Q: What does PBEsol give for CeCrS₃ (Pnma)?
A: The lattice parameter a is 7.619 Å, the lattice constant b is 3.711 Å, the c-axis lattice parameter is 12.70 Å, the ρ_calc is 5.333 g/cm3, the mean nearest-neighbour (NN) spacing is 2.459 Å and the smallest interatomic separation is 2.338 Å.
Measurements on it find a = 7.76, b = 3.79, c = 13.16 Å (on the paper's own axes).